- Pt16ZrBi [C2/m]: r²SCAN (remark: without LO-TO splitting) highest optical phonon frequency at Γ 199 cm^-1
- tetragonal TlAu2Sb [P4/mmm, no. 123]: optB88-vdW (remark: without LO-TO splitting) highest optical phonon frequency at Γ 122 cm^-1
- tetragonal MnRh5Co2 [I4/mmm, no. 139]: PBEsol (remark: without LO-TO splitting) highest optical phonon frequency at Γ 258 cm^-1
- tetragonal carbon dioxide [P42/mnm, no. 136], P = 1.5 GPa: PET-MAD-S 1.6+D3(BJ) (machine-learned potential) (remark: without LO-TO splitting) highest optical phonon frequency at Γ 2288 cm^-1; vs experiment: CO2 (alpha-CO2 (cubic), Pa-3): highest zone-centre phonon 2344 cm⁻¹ (film, 65 K, infrared transmission spectroscopy)